{"formula": "NbTaMo2", "sg": "Cmmm", "xc": "PET-OMat-S (machine-learned potential)", "remark": "without LO-TO splitting", "highest zone-center phonon [cm⁻¹]": 224}
{"formula": "merenskyite (PdTe2)", "case": "+0.8% biaxial strain in the (0001) plane", "xc": "PBEsol", "phonon-limited resistivity at 300 K [μΩ cm]": 18.2, "expt.": "unstrained PdTe2 (CdI2 type, P-3m1): resistivity 60 μΩ cm (ceramic, 300 K, electrical resistivity)"}